{"formula": "Pt1 Sn4", "sg": "#152", "xc": "r²SCAN+rVV10", "volume [Å³ per atom]": 24, "observed": "Pt1 Sn4 (Ccce): volume = 23.39 Å³/atom (diffraction)"}
{"formula": "Ga1 O8 Sc1 V2", "sg": "#2", "xc": "DFT (PBEsol)", "volume [Å³ per atom]": 10}
{"formula": "RhC6N6H3", "sg": "P-31m", "case": "+1.2% biaxial strain in the (0001) plane", "xc": "DFT (PBEsol)", "volume [Å³ per atom]": 14}
{"formula": "Al4 In1 P4 Sb1", "sg": "#160", "xc": "r²SCAN-L", "volume [Å³ per atom]": 23}
{"formula": "Cs2 Li4 O6 W1", "sg": "#164", "xc": "hybrid DFT (HSE06)", "volume [Å³ per atom]": 13}
{"formula": "Pt1 Ru7", "sg": "#42", "xc": "GFN1-xTB (tight binding)", "volume [Å³ per atom]": 15}
{"formula": "Au5 Co1", "sg": "#123", "xc": "OFR2", "volume [Å³ per atom]": 16}
{"formula": "Hf1 N1 Zr2", "sg": "#36", "case": "-3% equibiaxial strain in (010)", "xc": "DFT (PBEsol)", "volume [Å³ per atom]": 17}
{"formula": "MgSe (magnesium selenide)", "sg": "#217", "xc": "DFT (r2SCAN)", "volume [Å³ per atom]": 33}
{"formula": "Ru7 Ti2", "sg": "#69", "case": "uniaxial [001] strain of +1%", "xc": "HSE12s", "volume [Å³ per atom]": 14}
{"formula": "Ta5Ag3", "sg": "C2/m", "case": "+1.6% biaxial strain in the (010) plane", "xc": "MACE-MPA-0 (machine-learned potential)", "volume [Å³ per atom]": 18}
{"formula": "Sb1 Sc2 Se1", "sg": "#59", "xc": "PET-OMAD-S (machine-learned potential)", "volume [Å³ per atom]": 23}
{"formula": "Cl6 In1 Pd1", "sg": "#2", "xc": "DFT (PBEsol)", "volume [Å³ per atom]": 23}
{"formula": "Al3 In4 N2 P5", "sg": "#160", "xc": "DFT (r2SCAN)", "volume [Å³ per atom]": 20}
{"formula": "Ni7 Sn1", "sg": "#225", "case": "at 4.5 gigapascals", "xc": "DFT (PBEsol)", "volume [Å³ per atom]": 11}
{"formula": "F6 Mg1 Mo1", "sg": "#163", "case": "-1.6% equibiaxial strain in (0001)", "xc": "CHGNet 0.3.0 (machine-learned potential)", "volume [Å³ per atom]": 14}
{"formula": "Al6 Nb1 W2", "sg": "#21", "case": "at 6 gigapascals", "xc": "DFT (PBEsol)", "volume [Å³ per atom]": 15}
{"formula": "Au7In2Ga2", "sg": "C2/m", "xc": "DFT (PBEsol)", "volume [Å³ per atom]": 19}
{"formula": "elpasolite Cs2KGaF6", "xc": "MACE-MPA-0 (machine-learned potential)", "volume [Å³ per atom]": 19}
{"formula": "V3PbC", "sg": "Cmcm", "xc": "PET-OMat-S (machine-learned potential)", "volume [Å³ per atom]": 14}
{"formula": "Fe1 Mn1 Ni3 Pd2 Pt1", "sg": "#6", "case": "at 3 gigapascals", "xc": "PET-OMat-S (machine-learned potential)", "volume [Å³ per atom]": 13}
{"formula": "Eu1 Pd5", "sg": "#191", "case": "+1% equibiaxial strain in (0001)", "xc": "DFT (PBEsol)", "volume [Å³ per atom]": 18}
{"formula": "Ba2SnTe3", "sg": "C2/c", "case": "+0.75% biaxial strain in the (001) plane", "xc": "DFT (PBEsol)", "volume [Å³ per atom]": 40}
{"formula": "As1 Ca1 Cu2 Sb1", "sg": "#156", "xc": "DFT (r2SCAN)", "volume [Å³ per atom]": 21}
{"formula": "V2TiZr2N5", "sg": "R3m", "xc": "PET-OMat-S (machine-learned potential)", "volume [Å³ per atom]": 10}
{"formula": "Ag1 La4 Ni8 Pd1 Sb6", "sg": "#121", "xc": "DFT (r2SCAN)", "volume [Å³ per atom]": 20}
{"formula": "Co1 Ir2 Ni1 Si2", "sg": "#156", "xc": "DFT (r2SCAN)", "volume [Å³ per atom]": 12}
{"formula": "Cd3 Pb1 S3 Te1", "sg": "#160", "xc": "DFT (PBEsol)", "volume [Å³ per atom]": 29}
{"formula": "Co2 Fe1 Sn1", "sg": "#123", "xc": "DFT (r2SCAN)", "volume [Å³ per atom]": 13}
{"formula": "Mg1 Pb1 S1 Se1", "sg": "#187", "case": "+1.6% equibiaxial strain in (0001)", "xc": "PET-MAD-S 1.6+D3(BJ) (machine-learned potential)", "volume [Å³ per atom]": 24}
{"formula": "L12 Fe3Pt", "case": "+0.5% equibiaxial strain in (111)", "xc": "OFR2", "volume [Å³ per atom]": 13, "observed": "unstrained Fe3Pt (Pm-3m): volume = 12.97 Å³/atom (diffraction)"}
{"formula": "SrTe3", "sg": "P-421m", "case": "at 2 GPa", "xc": "DFT (LDA)", "volume [Å³ per atom]": 29}